Calculations on orthorhombic KLaZr2O6 (space group #38) with AM05 yield a volume of 14.1 Å³/atom.

In the lab, RbCdCl3 (Pnma) shows a volume of 26.90 Å³/atom (diffraction). Calculations on cubic RbCdCl3 (space group Pm-3m) with vdW-DF-C09 yield a volume of 27.9 Å³/atom.

Calculations on monoclinic Ge4S2SeTe (space group #6) (Pm ordering, 22% unlike pairs) with rev-vdW-DF2 yield a volume of 23.4 Å³/atom.

Experimentally, Au (Fm-3m) has a volume of 16.88 Å³/atom (293 K, diffraction). With TPSS, we obtain for body-centered cubic gold a volume of 17.5 Å³/atom.

With rev-vdW-DF2, we obtain for orthorhombic AlB2As3 (space group #63) a volume of 19.9 Å³/atom.

With PET-MAD-S 1.6+D3(BJ) (machine-learned potential), we obtain for trigonal copper aluminum ditelluride (space group #156) (+0.5% (0001) biaxial strain) a volume of 27.3 Å³/atom.

Calculations on tetragonal CrReS6 (space group #83) with PBEsol yield a volume of 18.9 Å³/atom.

Calculations on trigonal PbSi4C3Ge2 (space group #156) with GFN1-xTB (tight binding) yield a volume of 16.1 Å³/atom.

Calculations on hexagonal WMoSe4 (space group #187) (-1% (0001) biaxial strain) with GFN1-xTB (tight binding) yield a volume of 19.0 Å³/atom.

With PET-MAD-S 1.6 (machine-learned potential), we obtain for HfZrTi2O8 (space group Cm) a volume of 13.3 Å³/atom.

With r2SCAN, we obtain for monoclinic HfTi7Si8 (space group #6) (uniaxial [010] strain of +1%) a volume of 15.1 Å³/atom.

Calculations on tetragonal NaLiB2O4 (space group #82) (at a pressure of 4.5 GPa) with PBE yield a volume of 7.9 Å³/atom.